Calculated properties

Q: What does GGA-PBE give for Al1 Cs1 Te3 Zn1 (space group C222_1)?
A: The mean atomic volume is 39 A^3/atom.

Q: What does r²SCAN give for KCuMoS4 (space group C2)?
A: The mean atomic volume is 25 A^3/atom.

Task: estimate the r²SCAN result for Nb6 O11 Si2 (space group P-3m1).
Answer: mean atomic volume 11 A^3/atom

Task: estimate the HSE result for Ca2 O4 V1 (space group P4_2/ncm).
Answer: mean atomic volume 12 A^3/atom

Q: What does GGA-PBE give for La3 Sn7 (space group Cmmm)?
A: The mean atomic volume is 29 A^3/atom.
When it is measured, the volume is 28.15 Å³/atom (293 K, diffraction).

Q: What does r²SCAN give for α-AlF3 (space group R-3c)?
A: The mean atomic volume is 11 A^3/atom.
Experiment gives it a volume of 10.92 Å³/atom (diffraction).

Q: What does r2SCAN+rVV10 give for Na4Ag3Cl7 (space group R-3m)?
A: The mean atomic volume is 21 A^3/atom.

Q: What does GGA-PBE give for Al1 Ba2 Cu1 S4 (space group Fddd)?
A: The mean atomic volume is 25 A^3/atom.